Simulation summary

With PW91, we obtain for MgZnSi2N4 (space group Pc) (+3.6% shear strain between [010] and [001]) (remark: doubtful: it includes the strain energy of another functional's geometry) an energy relative to the unstrained structure of 4.818 meV per atom.

With PBEsol+D3(BJ), we obtain for rhombohedral In₂SeS (space group R3m, no. 160) an electron effective mass of 0.08 m₀.

Calculations on rhombohedral YGaN₂ (space group R3̄m, no. 166) with PBEsol yield an electron effective mass of 0.41 m₀.

Calculations on cubic InBaH₃ (space group Pm3̄m, no. 221) with LDA yield a volume of 14.7 Å3/atom.

With LDA, we obtain for rock-salt cadmium(II) oxide (remark: doubtful) a density of states N(E) averaged over approximately EF ± 0.2 eV of 0.044 states/eV per atom.

With MEAM (force field), we obtain for tetragonal MnFe₂Ni₉ (space group P4/mmm, no. 123) (biaxially strained by +3% in the (110) plane) a volume of 11.7 Å3/atom.

With PBE0@PBE, we obtain for spinel ZnGa2O4 (space group Fd-3m) a theoretical Eg^dir of 5.180 eV.

Calculations on cubic CaPbCrNbO₆ (space group F4̄3m, no. 216) (lattice fixed to that of SrPbCrNbO₆) with PBE0 yield a theoretical Eg of 3.96 eV.

Calculations on rhombohedral ScAlN₂ (space group R3̄m, no. 166) with MACE-MPA-0 (machine-learned potential) yield a C44 of 126.1 GPa.

Calculations on tetragonal SrCaZr₂O₆ (space group P4/mmm, no. 123) with LDA yield a volume of 13.6 Å3/atom.

With PET-OMAD-S (machine-learned potential), we obtain for trigonal Cd₈SSe₄Te₃ (space group P3m1, no. 156) a C44 of 12.15 GPa.

Calculations on tetragonal TaMoN₂ (space group P4/mmm, no. 123) with MACE-MPA-0 (machine-learned potential) yield a C11 of 349.4 GPa, a C12 of 453.7 GPa, a C13 of 198.3 GPa, a C33 of 509.7 GPa and a C44 of -42.78 GPa.

With r²SCAN, we obtain for zinc-blende SiGe a volume of 21.3 Å3/atom.

Calculations on orthorhombic Sn₂SiGeO₈ (space group Imm2, no. 44) with r²SCAN yield a volume of 10.4 Å3/atom.

With EAM (force field), we obtain for CoCuAl2 (space group R3m) (+1% biaxial strain in the (10-10) plane) a volume of 14.2 Å3/atom.

With r²SCAN, we obtain for monoclinic In₃Al₂As₅ (space group Cm, no. 8) (biaxially strained by -1.5% in the (001) plane) an energy relative to the unstrained structure of 4.250 meV per atom and a half-trace of the in-plane stress tensor (compression negative) of -1.741 GPa.

With LDA, we obtain for cubic V₄GaS₈ (space group F4̄3m, no. 216) ([001] axis strained uniaxially by +1.2%) a net magnetic moment μ of 0.37 μ_B/atom. When unstrained V4GaS8 (F-43m) is measured, the saturation moment per atom is 0.062 μB.

Calculations on orthorhombic CO₂ (carbon dioxide) (space group Ima2, no. 46) with PBEsol yield a volume of 9.2 Å3/atom. As measured, CO2 (Pa-3) has a volume of 14.82 Å³/atom (150 K, diffraction).

With PET-OMat-S (machine-learned potential), we obtain for fluorite-type PtSn₂ a modulus of rigidity (Hill average) of 4.76 GPa, an E_Hill of 14.05 GPa, a C11 of 115.7 GPa, a C12 of 80.66 GPa, a C44 of 1.15 GPa and a Poisson's ratio νH in the Hill approximation of 0.475.

Calculations on rhombohedral Mn₃TeO₆ (manganese orthotellurate) (space group R3̄, no. 148) with r²SCAN (remark: not the ground state) yield a volume of 12.1 Å3/atom. Experiment gives it a volume of 12.11 Å³/atom (293 K, diffraction).

Calculations on wurtzite LiF (space group P63mc) with PBEsol yield an a of 3.098 Å, a lattice parameter c of 4.802 Å, a D_calc of 2.159 g/cm3, a mean nearest-neighbour distance of 1.864 Å, a shortest Li–X distance (X in the first shell) of 1.864 Å and a distance from lithium to the furthest atom in its first coordination sphere of 1.875 Å. Experiment gives LiF (cubic, Fm-3m) a density of 2.635 g/cm³ (293 K).

With PBE, we obtain for tetragonal TbMn₉Si₄ (space group I4/mcm, no. 140) a volume of 12.7 Å3/atom.

Calculations on orthorhombic nickel germanide ([001] axis strained uniaxially by -0.5%) with LDA yield a volume of 12.7 Å3/atom. Experiment gives unstrained NiGe (Pnma) a volume of 13.40 Å³/atom (diffraction).

With B3LYP, we obtain for low-temperature monoclinic bismuth(III) phosphate a theoretical Eg of 5.72 eV. As measured, BiPO4 (P21/c) has a band gap of 4.49 eV (powder, diffuse reflectance).

With PBE, we obtain for a free-standing 2D crystal of Sb₄Se₃Te₃ (uniaxial strain εxx = +2.25%, x ∥ shortest lattice vector) an EA of 4.80 eV.

Calculations on CdMg2ZnO4 (space group Amm2) (-2.4% biaxial strain in the (001) plane) with PBEsol yield an energy relative to the unstrained structure of 9.040 meV per atom and a half-trace of the in-plane stress tensor (compression negative) of -4.451 GPa.

With AIREBO (force field), we obtain for cubic C (carbon) (space group Fd3̄m, no. 227) (biaxially strained by +1% in the (110) plane) an energy relative to the unstrained structure of 4.647 meV per atom and a half-trace of the in-plane stress tensor (compression negative) of 12.88 GPa.

Calculations on betaII-lithium iron silicate with PBE+U yield a net magnetic moment μ of 0.50 μ_B/atom.

Calculations on rock-salt tin(II) sulfide (space group Fm3̄m, no. 225) with PBE yield an E_f of -0.40 eV per atom. Experimentally, SnS (Pnma) has a formation enthalpy of -100 kJ/mol.

With PET-OMAD-S (machine-learned potential), we obtain for monoclinic In₂PAs (space group Pm, no. 6) (ordering with Pm symmetry, 44% of pairs unlike) a Debye temperature from elastic constants of 257.4 K.

With SCAN, we obtain for monoclinic IrNiGeSi (space group Pm, no. 6) (-2.25% (001) biaxial strain, out-of-plane dimension fixed) a density of states N(E) averaged over approximately EF ± 0.2 eV of 0.320 states/eV per atom.

With PBEsol, we obtain for Pb3S2Se (space group Immm) (+1.5% uniaxial strain along [100]) a volume of 26.7 Å3/atom.